Computed values

Formula & Symmetry & System & expt. & Method & Remark & Result \\
\hline
Fe₃Ce₂LaGe₉ & Fmm2 & (001) biaxial strain, ε = +1.5% & - & PBEsol & - & near-Fermi-level density of states (DOS, window half-width ≈ 0.4 eV) 1.439 states/eV per atom; energy difference ΔE with respect to the unstrained lattice 4.896 meV/atom; average in-plane stress (tensile positive) 2.784 GPa \\
Na2IrF6 & P-31m & at 15 GPa & - & r²SCAN & - & magnetization M 0.11 μB per atom \\
PtSnVSe₆ & Cm & treated as non-magnetic & - & LDA & - & near-Fermi-level density of states (DOS, window half-width ≈ 0.4 eV) 0.608 states/eV per atom \\
LaFeO3 & R-3c & spins up-up-down-down & LaFeO3 (orthorhombic perovskite, Pnma): ordered moment 4.4 μB (for Fe, neutron diffraction) & r²SCAN & - & maximum atom-resolved spin moment 3.856 μ_B \\
chalcopyrite ZnSiP₂ & - & - & - & PBEsol & - & average volume per atom 18.7 A^3/atom \\
MgMnSe2 & P-4m2 & +2% biaxial strain in the (001) plane, other dimensions held & - & HSE06 & - & harmonic mean of the directional hole effective masses 0.413 m_e; maximum atom-resolved spin moment 4.511 μ_B \\
TlAu₆La₂ & P3̄m1 & - & - & LDA & - & enthalpy of formation -0.58 eV atom⁻¹ \\
γ-PbGe₄O₉ & - & +1.2% [100] uniaxial strain & - & OFR2 & - & calculated minimum direct energy gap 3.917 eV \\
Zr₄S₂Se₅Te & P3m1 & (0001) biaxial strain, ε = -1.5% & - & HSE06+D3(BJ) & - & near-Fermi-level density of states (DOS, window half-width ≈ 0.4 eV) 0.142 states/eV per atom \\
TiLa₂SrO₆ & R3̄ & - & - & PBEsol & without LO-TO splitting & maximum zone-center phonon frequency (no LO-TO splitting) 655 1/cm \\
Ba₃SSe₂ & Immm & +3% shear deformation between [001] and [100] & - & vdW-DF-C09 & doubtful & conduction-band effective mass 0.39 m_e \\
Ba3RhC3N3 & P63/m & at 8 GPa & - & r²SCAN & - & calculated minimum direct energy gap 1.339 eV \\
Co4Rh & I4/m & at 4 GPa & - & PBEsol & - & volumetric strain -1.665 % \\
KO & P6₃/mmc & - & KO (Cmce): volume 19.10 Å³/atom (diffraction) & PBEsol+D3(BJ) & - & average volume per atom 16.5 A^3/atom \\
ZrNb3CrN5 & R3m & - & - & MACE-MPA-0 (machine-learned potential) & - & G_Hill 90.80 GPa; Hill-averaged Young's modulus 245.8 GPa; second-order elastic constant C11 394.8 GPa; second-order elastic constant C12 207.5 GPa; second-order elastic constant C13 239.1 GPa; second-order elastic constant C33 356.8 GPa \\
C₄Se₆ & P2₁/c & - & - & r2SCAN0 & - & calculated minimum direct energy gap 2.617 eV \\